Simulation summary

Pt5HgZn4 [Cmcm] was studied in r2SCAN meta-GGA, where its theoretical band gap equals 0.0 eV.
Within HSE06 hybrid DFT, Be3Hf2O7 [P-421m] is found to have a theoretical band gap of 5.6 eV.
Within HSE06 hybrid DFT, hexagonal CsMgH<sub>3</sub> [P6<sub>3</sub>/mmc] is found to have a theoretical band gap of 3.9 eV.
tetragonal CdZn(CN<sub>2</sub>)<sub>2</sub> [P-4m2] was studied in HSE06 hybrid DFT, where its theoretical band gap equals 3.6 eV.
monoclinic LaAsS<sub>3</sub> [P2<sub>1</sub>/m] was studied in r2SCANh, where its theoretical band gap equals 2.1 eV.
tetragonal AuInSnTe<sub>4</sub> [I-4] was studied in HSE06 hybrid DFT, where its theoretical band gap equals 0.9 eV.
monoclinic GaVO<sub>2</sub>(OH)<sub>2</sub> [C2/m] was studied in HSE06 hybrid DFT, where its theoretical band gap equals 3.2 eV.
tetragonal MgSi<sub>3</sub>P<sub>2</sub> [I-4m2] was studied in GW (G0W0@r2SCAN), where its theoretical band gap equals 1.0 eV.
Within r2SCAN meta-GGA, BeCO3 [P4122] is found to have a theoretical band gap of 6.8 eV.
Within HSE06 hybrid DFT, orthorhombic dicalcium stannate (Ca<sub>2</sub>SnO<sub>4</sub>) [Pbam] is found to have a theoretical band gap of 4.5 eV. As measured, it has a band gap of 5.05 eV.
Within HSE06 hybrid DFT, orthorhombic CaSnSCl<sub>2</sub> [Imm2] is found to have a theoretical band gap of 3.0 eV.
Al2BiBrP2S12Sn3 [P1, triclinic] was studied in r2SCAN+rVV10, where its theoretical band gap equals 1.5 eV.
Ca3N2 [Ia-3] was studied in r2SCAN meta-GGA, where its theoretical band gap equals 1.5 eV. In the lab, it shows a band gap of 1.55 eV (α, anti-bixbyite).
tetragonal Pt<sub>2</sub>TiO<sub>6</sub> [P4<sub>2</sub>/mnm] was studied in r2SCAN+U, where its theoretical band gap equals 0.8 eV.
Within r2SCANh, triclinic K<sub>2</sub>CdSnTeSeS<sub>2</sub> [P1] is found to have a theoretical band gap of 2.6 eV.
Within r2SCAN meta-GGA, chalcopyrite AgAlS2 [I-42d] is found to have a theoretical band gap of 2.5 eV. Experimentally, AgAlS2 (I-42d) has a band gap of 3.13 eV (single crystal, room-temperature gap).
Within HSEsol, orthorhombic TeSeO<sub>4</sub> [Ima2] is found to have a theoretical band gap of 4.2 eV.
Within HSE06 hybrid DFT, tetragonal Zn<sub>4</sub>CoS<sub>5</sub> [I-4] is found to have a theoretical band gap of 3.3 eV.
BaSnO2 [Cc] was studied in r2SCAN meta-GGA, where its theoretical band gap equals 1.9 eV.
triclinic RhTa<sub>9</sub>O<sub>24</sub> [P1] was studied in DD-r2SCANH with spin-orbit coupling, where its theoretical band gap equals 3.8 eV.
orthorhombic Fe<sub>2</sub>CoAs<sub>2</sub>P<sub>4</sub> [Pbca] was studied in HSE06 hybrid DFT, where its theoretical band gap equals 1.5 eV.
Within HSE06 hybrid DFT, monoclinic GaRh<sub>3</sub>S<sub>6</sub> [P2<sub>1</sub>] is found to have a theoretical band gap of 1.5 eV.
orthorhombic Li<sub>2</sub>CuGaF<sub>6</sub> [Pnnm] was studied in r2SCAN+D4, where its theoretical band gap equals 1.9 eV.
tetragonal ordered Hf<sub>0.75</sub>Zr<sub>0.25</sub>O<sub>2</sub> [I-42m] was studied in DD-r2SCANH with spin-orbit coupling, where its theoretical band gap equals 6.9 eV.
cubic Sr<sub>4</sub>Bi<sub>3</sub>Te [Im-3m] was studied in r2SCAN+rVV10, where its theoretical band gap equals 0.0 eV.
Within an optimally tuned hybrid with spin-orbit coupling, Be2GeSiN4 [I-4] is found to have a theoretical band gap of 5.4 eV.
Within HSE06 hybrid DFT, monoclinic SrLa<sub>2</sub>Nb<sub>2</sub>WO<sub>12</sub> [C2/c] is found to have a theoretical band gap of 5.6 eV.
CaCo2SiO6 [C2/m] was studied in DD-r2SCANH, where its theoretical band gap equals 5.7 eV.
Within GW (G0W0@r2SCAN), tetragonal Si<sub>3</sub>H<sub>4</sub> [I-42d] is found to have a theoretical band gap of 5.0 eV.
Within HSE06 hybrid DFT, rhombohedral CoIr<sub>2</sub>SeS<sub>3</sub> [R-3m] is found to have a theoretical band gap of 1.3 eV.
P2O5 [Fdd2] was studied in HSE06 hybrid DFT, where its theoretical band gap equals 7.6 eV. In the lab, P2O5 (amorphous) shows an optical gap of 8.6 eV (UV absorption edge).
Cu4Te3 [Pmmn] was studied in r2SCAN meta-GGA, where its theoretical band gap equals 0.0 eV.